DFT results

SrCuPdGa$_{2}$ in I$\bar{4}$m2
functional: PBEsol
remark: without LO-TO splitting
highest optical phonon frequency at Γ: 219 cm⁻¹

V$_{10}$InGa in C2/m, +2% biaxial strain parallel to (100)
functional: PET-OMAD-S (machine-learned potential)
remark: without LO-TO splitting
highest optical phonon frequency at Γ: 324 cm⁻¹

GeSiC in P3m1
functional: MACE-MPA-0 (machine-learned potential)
remark: without LO-TO splitting
highest optical phonon frequency at Γ: 635 cm⁻¹

CoRu$_{3}$ in C2/m
functional: r2SCAN
remark: without LO-TO splitting
highest optical phonon frequency at Γ: 233 cm⁻¹

W$_{2}$ZnSe$_{4}$ in Fd$\bar{3}$m
functional: HSE06
remark: without LO-TO splitting
highest optical phonon frequency at Γ: 273 cm⁻¹

Au$_{4}$CuSn$_{3}$ in Pmm2
functional: HSE06
remark: without LO-TO splitting
highest optical phonon frequency at Γ: 178 cm⁻¹

Be$_{2}$Hg$_{2}$STe$_{3}$ in Pmm2, -3% biaxial strain parallel to (001)
functional: vdW-DF2
remark: without LO-TO splitting
highest optical phonon frequency at Γ: 458 cm⁻¹

Cu2HfP2 in P-3m1
functional: BEEF-vdW
remark: without LO-TO splitting
highest optical phonon frequency at Γ: 341 cm⁻¹

Ba3SrNb2O9 in P-3m1, +1.2% biaxial strain in the (0001) plane
functional: r2SCAN
remark: without LO-TO splitting
highest optical phonon frequency at Γ: 824 cm⁻¹

Rb$_{4}$GaBr$_{5}$ in I4
functional: HSE06
remark: without LO-TO splitting
highest optical phonon frequency at Γ: 115 cm⁻¹

Hg$_{3}$SSe$_{2}$ in P3m1, at a pressure of 2 GPa
functional: r2SCAN
remark: without LO-TO splitting
highest optical phonon frequency at Γ: 278 cm⁻¹

CdHg$_{2}$ZnTe$_{4}$ in P$\bar{4}$m2, +1% biaxial strain parallel to (110)
functional: GAM
remark: without LO-TO splitting
highest optical phonon frequency at Γ: 143 cm⁻¹

HfTi2S4Se2 in P-3m1
functional: rVV10
remark: without LO-TO splitting
highest optical phonon frequency at Γ: 333 cm⁻¹

RbCsSc$_{2}$Se$_{4}$ in P$\bar{6}$m2
functional: PBEsol
remark: without LO-TO splitting
highest optical phonon frequency at Γ: 285 cm⁻¹

W2PtIr in Amm2
functional: PBEsol
remark: without LO-TO splitting
highest optical phonon frequency at Γ: 213 cm⁻¹

ScGe2TaO8 in I-4
functional: PBEsol
remark: without LO-TO splitting
highest optical phonon frequency at Γ: 788 cm⁻¹

CdHgSTe in Cm, shear strain of +2.4% between the [010] and [001] directions
functional: PET-OMAD-S (machine-learned potential)
remark: without LO-TO splitting
highest optical phonon frequency at Γ: 273 cm⁻¹

SrAg$_{2}$Ga in R$\bar{3}$m, [1$\bar{1}$00] axis strained uniaxially by +1.6%
functional: r2SCAN
remark: without LO-TO splitting
highest optical phonon frequency at Γ: 168 cm⁻¹

TaNi5 in F-43m, +2.4% uniaxial strain along [111], other dimensions held
functional: PET-MAD-S 1.6 (machine-learned potential)
remark: without LO-TO splitting
highest optical phonon frequency at Γ: 438 cm⁻¹

Lu$_{2}$RuNi$_{3}$ in R$\bar{3}$m, -3.6% biaxial strain parallel to (10$\bar{1}$0)
functional: r2SCAN
remark: without LO-TO splitting
highest optical phonon frequency at Γ: 319 cm⁻¹

BaZnGe in P6$_{3}$/mmc, +2.4% biaxial strain in (0001), no Poisson relaxation
functional: HSE06
remark: without LO-TO splitting
highest optical phonon frequency at Γ: 170 cm⁻¹

CdHgZn$_{2}$S$_{4}$ in I$\bar{4}$
functional: PET-OMAD-S (machine-learned potential)
remark: without LO-TO splitting
highest optical phonon frequency at Γ: 316 cm⁻¹

Heusler NbCo$_{2}$Al, +0.8% biaxial strain parallel to (001)
functional: HSE06
remark: without LO-TO splitting
highest optical phonon frequency at Γ: 315 cm⁻¹

Cs$_{2}$SrMg$_{2}$S$_{4}$ in C2/m
functional: HSE06
remark: without LO-TO splitting
highest optical phonon frequency at Γ: 390 cm⁻¹

Sr2ZnO3 in Immm
functional: r2SCAN
remark: without LO-TO splitting
highest optical phonon frequency at Γ: 532 cm⁻¹

Zr$_{2}$Co in I4/mmm
functional: PBEsol
remark: without LO-TO splitting
highest optical phonon frequency at Γ: 227 cm⁻¹

Zr$_{2}$IrNi$_{3}$ in R$\bar{3}$m
functional: HSE06
remark: without LO-TO splitting
highest optical phonon frequency at Γ: 337 cm⁻¹

LiRhSSe in R3m
functional: PET-MAD-S 1.6 (machine-learned potential)
remark: without LO-TO splitting
highest optical phonon frequency at Γ: 297 cm⁻¹

VTl$_{2}$F$_{4}$ in I4/mmm, +1.6% biaxial strain parallel to (001)
functional: PET-OMat-S (machine-learned potential)
remark: without LO-TO splitting
highest optical phonon frequency at Γ: 388 cm⁻¹

KTaO3 in Pm-3m
functional: PBEsol
remark: without LO-TO splitting
highest optical phonon frequency at Γ: 528 cm⁻¹
experiment: highest zone-centre phonon = 546 cm⁻¹ (single crystal, 300 K, hyper-Raman scattering)

ZrTi2Ni3Si3 in P3m1
functional: r2SCAN
remark: without LO-TO splitting
highest optical phonon frequency at Γ: 359 cm⁻¹

Cd$_{5}$HgZn$_{2}$Te$_{8}$ in P3m1
functional: r2SCAN
remark: without LO-TO splitting
highest optical phonon frequency at Γ: 185 cm⁻¹